DFT results

With r2SCAN+rVV10, we obtain for triclinic Ba19Se21 [P-1] a theoretical minimum direct energy gap of 2.39 eV.
Calculations on orthorhombic BeO4Zn3 [Pmn21] with HSE06 yield a theoretical minimum direct energy gap of 3.47 eV, a D_calc of 5.37 g/cm^3 and an energy relative to competing phases of 30 meV per atom.
With r2SCANh, we obtain for orthorhombic Ca8In2O11 [Cmcm] a theoretical minimum direct energy gap of 4.14 eV, a D_calc of 4.30 g/cm^3 and an energy relative to competing phases of 32 meV per atom.
Calculations on triclinic Ca4Hf3NiO12 [P-1] with HSE06 yield a theoretical minimum direct energy gap of 2.30 eV.
With HSE06, we obtain for β-O3Te a theoretical minimum direct energy gap of 3.01 eV, a theoretical E_g^SOC of 3.02 eV, a D_calc of 6.32 g/cm^3 and an energy relative to competing phases of -15 meV per atom. Measurements on it find an optical gap of 3.1 eV (at an unstated temperature, by diffuse reflectance) and a density of 5.08 g/cm³ (288 to 298 K).
With r2SCAN, we obtain for hexagonal OSnSr3 [P63/mmc] a theoretical minimum direct energy gap of 1.09 eV and a theoretical E_g^SOC of 0.97 eV.
With HSE06, we obtain for trigonal Br2Sr2Te [P-3m1] a theoretical minimum direct energy gap of 4.08 eV.
With HSE06, we obtain for monoclinic ordered WTeSe0.5S0.5 [P21/c] a theoretical minimum direct energy gap of 1.44 eV and a theoretical E_g^SOC of 1.14 eV.
Calculations on Fr2HgO2 [I4/mmm] with HSE06 yield a theoretical minimum direct energy gap of 3.30 eV.
Calculations on trigonal Ni5O15Sb4 [P3c1] with HSE06 yield a theoretical minimum direct energy gap of 2.15 eV, a D_calc of 6.70 g/cm^3 and an energy relative to competing phases of 50 meV per atom.
With HSE06, we obtain for rhombohedral LuO4Pa [R-3m] a theoretical minimum direct energy gap of 5.00 eV and a D_calc of 10.32 g/cm^3.
Calculations on monoclinic CuO12RbU2V2 [P21/c] with r2SCAN yield a theoretical minimum direct energy gap of 1.60 eV.
Calculations on chalcopyrite GeP2Zn with HSE06+D3 yield a theoretical minimum direct energy gap of 1.97 eV, a theoretical E_g^SOC of 1.86 eV, a D_calc of 4.28 g/cm^3 and an energy relative to competing phases of -50 meV per atom. In experiments on it, the smallest direct gap is 2.37 eV (chalcopyrite, 300 K, A transition, pseudodirect material), the band gap is 2.2 eV (chalcopyrite, 298 K) and the density is 4.175 g/cm³ (chalcopyrite).
Calculations on LaTiClF6 [Pnma] with HSE06 yield a theoretical minimum direct energy gap of 4.51 eV and a theoretical E_g^SOC of 4.48 eV.
With HSE06, we obtain for trigonal O9Sr4Ta2 [P-3c1] a theoretical minimum direct energy gap of 5.78 eV.
Calculations on orthorhombic GaITe [Pbca] with r2SCAN yield a theoretical minimum direct energy gap of 2.36 eV.
With PBEsol, we obtain for Li3MgTaO5 [P-1] a theoretical minimum direct energy gap of 4.49 eV.
Calculations on AuSeO3 [P-1] with HSE06 yield a theoretical minimum direct energy gap of 2.32 eV and a theoretical E_g^SOC of 2.06 eV.
Calculations on monoclinic Ba2Bi2O5 [P21/c] with HSE06 yield a theoretical minimum direct energy gap of 3.00 eV.
Calculations on rhombohedral ordered Sn0.5Ge0.5Te [R3m] with HSE06 yield a theoretical minimum direct energy gap of 0.76 eV.
With PBE0, we obtain for monoclinic Lu2Mg3O6 [C2/m] a theoretical minimum direct energy gap of 6.50 eV, a D_calc of 6.60 g/cm^3 and an energy relative to competing phases of 144 meV per atom.
Calculations on 6H-SiC [P63mc] with HSE06 yield a theoretical minimum direct energy gap of 4.13 eV, a D_calc of 3.24 g/cm^3 and an energy relative to competing phases of -276 meV per atom. In experiments on SiC (P63mc), the density is 3210 kg/m³, or 3.21 g/cm³ (6H, 300 K). In experiments on SiC (3C, F-43m), the smallest direct gap is 5.8 eV (X5v-X1c critical point transition, assigned with band calculation, reflectivity).
With HSE06, we obtain for B2AsP [P3m1] a theoretical minimum direct energy gap of 3.06 eV and a theoretical E_g^SOC of 1.41 eV.
Calculations on K3NaSn2S6 [C2/m] with HSE06 yield a theoretical minimum direct energy gap of 2.73 eV and a theoretical E_g^SOC of 2.54 eV.
Calculations on monoclinic Ge3O8Zn2 [Cc] with r2SCAN yield a theoretical minimum direct energy gap of 2.46 eV.
With HSE06, we obtain for tetragonal AlCuI4 [I-4] a theoretical minimum direct energy gap of 4.03 eV, a theoretical E_g^SOC of 3.80 eV, a D_calc of 4.02 g/cm^3 and an energy relative to competing phases of -27 meV per atom.
Calculations on Al2HfO5 [Cmcm] with HSE06 yield a theoretical minimum direct energy gap of 6.82 eV.
Calculations on tetragonal Ca3CoO12Se4 [I41/a] with r2SCAN+U yield a theoretical minimum direct energy gap of 3.71 eV and a theoretical E_g^SOC of 3.70 eV.
With HSE06, we obtain for SrLaAlGeN4 [I-4] a theoretical minimum direct energy gap of 4.07 eV, a theoretical E_g^SOC of 3.85 eV, a D_calc of 5.63 g/cm^3 and an energy relative to competing phases of 107 meV per atom.
Calculations on orthorhombic AsSSc [Pnma] with r2SCANh yield a theoretical minimum direct energy gap of 0.83 eV, a theoretical E_g^SOC of 0.55 eV, a D_calc of 4.27 g/cm^3 and an energy relative to competing phases of 121 meV per atom.
Calculations on monoclinic Ca5O6Zn [C2/m] with HSE06 yield a theoretical minimum direct energy gap of 5.15 eV.
Calculations on trigonal Ca3Lu2O6 [P-3m1] with HSE06 yield a theoretical minimum direct energy gap of 5.76 eV.